optPBE-vdW predicts that orthorhombic MnFe3Co2Ni2 (Amm2) (under 15 GPa pressure) has a net magnetization of 1.04 Bohr magnetons per atom. GFN1-xTB (tight binding) gives trigonal Ga4P2AsSb (P3m1) (+3% biaxial strain parallel to (0001)) a volume per atom of 25.5 Å3/atom. SevenNet-l3i5+D3(BJ) (machine-learned potential) gives monoclinic ScO2 (C2/m) (+1.2% biaxial strain parallel to (001)) an E(ε) − E(0) of 2.536 meV per atom and a mean in-plane normal stress in the tension-positive convention of 3.124 GPa. SevenNet-0 (machine-learned potential) gives rock salt RbCl (Fm-3m) a bulk modulus B_0 of 12 GPa. In the lab, RbCl (Fm-3m) shows a bulk modulus of 16.16 GPa (rock salt, 300 K, adiabatic, from single-crystal elastic constants, ultrasonic pulse). TASK gives orthorhombic SeOH2 (Pca2_1) (under 4.5 GPa pressure) a calculated direct band gap of 2.961 eV. DFT-LDA predicts that rhombohedral GaBiTe2 (R-3m) has a bulk modulus B_0 of 45 GPa. r2SCAN+rVV10 gives hexagonal BP (P6_3/mmc) (-0.75% biaxial strain parallel to (0001)) an a-axis length of 3.175 Å, a c of 7.901 Å, a crystal density of 2.011 g cm⁻³, an average nearest-neighbour interatomic distance of 1.833 Å, a minimum first-shell distance around P of 1.833 Å and a d_max from P to its first coordination shell of 1.833 Å. As measured, unstrained BP (sphalerite, F-43m) has a density of 2.97 g/cm³ (theoretical (X-ray) density). SG4 gives monoclinic Au8AgSn2 (C2/m) a density of electronic states g(E) within roughly 0.4 eV on either side of the Fermi level of 0.295 states/eV per atom. PET-MAD-S 1.6+D3(BJ) (machine-learned potential) gives triclinic AlTaO4 (P1) a volume per atom of 10.1 Å3/atom. As measured, AlTaO4 (C2/m) has a volume of 11.73 Å³/atom (diffraction). TM predicts that orthorhombic Ca3PbSe4 (Imma) has an orientationally averaged effective hole mass (harmonic average) of 0.214 m_0. TM gives orthorhombic NbCo2B4 (Immm) a volume per atom of 8.3 Å3/atom. HSE06 hybrid DFT gives trigonal SrBa2Te3 (P-3m1) a volume per atom of 41.5 Å3/atom.